crystal; symmetry; case; method; remark; enthalpy of formation [eV/atom]; experiment
HfSiO4 (hafnium orthosilicate); I-4m2, #119; -; MACE-MPA-0 (machine-learned potential); -; -3.09; HfSiO4 (hafnon (zircon structure), I41/amd): formation enthalpy -2050.6 kJ/mol (298 K, drop solution calorimetry)
ordered Sn0.25Si0.75O2; C2, #5; -; r2SCAN meta-GGA; doubtful: it includes the strain energy of another functional's geometry; -2.65; -
Nb1 Si4 Ti3; Pmmm, #47; -; DFT-LDA; doubtful: it includes the strain energy of another functional's geometry; -0.57; -
Pb2Si3C3Sn2; P3m1; -; optB88-vdW; doubtful: it includes the strain energy of another functional's geometry; 0.40; -
Mo1 S9 W2; Cmmm, #65; -; DFT (PBE); -; -0.06; -
CaZnO2; P3m1; -; DFT (PBE); -; -2.06; -
C2 Nb1 Si1; P3m1, #156; -; DFT (PBE); -; 0.01; -
C1 N4 Ti4 W1; P3m1, #156; -; PET-OMat-S (machine-learned potential); -; -1.06; -
W2Se3Te; P-6m2; P3m1 order with 15% unlike pairs; PBE+D3(BJ); -; -0.41; -
C1 Li1 O2; P2_1/c, #14; -; SevenNet-0 (machine-learned potential); -; -1.66; formation enthalpy -1375 kJ/mol for Li2C2O4 (powder, 298.15 K, solution calorimetry)
C4 Hf1 Mg1 Os2; P4mm, #99; -; DFT-LDA; doubtful: it includes the strain energy of another functional's geometry; 0.41; -
ordered Sn0.5GeSi1.5N4; Pm, #6; -; MACE-MPA-0 (machine-learned potential); -; -0.50; -
La5 O9 Sc1; P3m1, #156; -; MACE-MPA-0+D3(BJ) (machine-learned potential); -; -3.63; -
ordered Sn0.5Si0.5STe; Pm, #6; -; DFT-LDA; -; -0.21; -
Co2 Ga1 Sn1; P4/mmm, #123; -; DFT (PBEsol); doubtful: it includes the strain energy of another functional's geometry; -0.08; -
Co1 Ge1 Pd1 Si1; P4mm, #99; -; AM05; doubtful: it includes the strain energy of another functional's geometry; -0.39; -
defect chalcopyrite HgGa2Se4; I-4; -; DFT (PBEsol); -; -0.49; -
Au2Bi2SnSb; Pmm2; -; DFT (PBE); -; -0.01; -
Pd1 Ru4; P-3m1, #164; -; PET-OMat-S (machine-learned potential); -; 0.02; -
NiAs-type CrSb; P63/mmc; started as Pnma; MACE-MPA-0 (machine-learned potential); -; 0.09; formation enthalpy -5.999 kJ/mol (powder, 298 K, high-temperature direct synthesis calorimetry)
Hg1 Sb2 Si1; P4/mmm, #123; -; MACE-MPA-0 (machine-learned potential); -; 0.28; -
Fe1 Ga1 Mg4 O7; P6_3/mmc, #194; -; PBE+U; -; -2.59; -
Cd1 Pt1 Sb3; I4mm, #107; -; PET-OMat-S (machine-learned potential); doubtful: it includes the strain energy of another functional's geometry; 0.06; -
Ge1 Mg1 N4 Si2; I-4, #82; -; SevenNet-0 (machine-learned potential); doubtful: it relaxed to a cell whose proportions differ from the given one's by over 8%; -0.74; -
Al2 As4 Ga3 In1 P2; P1, #1; P1 order with 43% unlike pairs; DFT (PBE); doubtful: it includes the strain energy of another functional's geometry; -0.39; -
Ga4 N5 Y1; Immm, #71; -; MACE-MPA-0+D3(BJ) (machine-learned potential); -; -0.44; -
Hf1 O8 V3; C2/m, #12; -; DFT (PBEsol); doubtful; -2.70; -
NiGe; P63/mmc; -; r2SCAN meta-GGA; doubtful: it includes the strain energy of another functional's geometry; -0.25; -
Ga2 In1 P3; P3m1, #156; -; PET-MAD-S 1.6 (machine-learned potential); -; -0.44; -
Hf2 O8 V1 Zr1; Pmm2, #25; -; rSCAN; doubtful: it includes the strain energy of another functional's geometry; -3.46; -
Cd8 Pd1 V3; P4/mmm, #123; -; MACE-MPA-0 (machine-learned potential); not the ground state; 0.19; -
Zn5HgTe6; P3m1; -; DFT-LDA; -; -0.35; -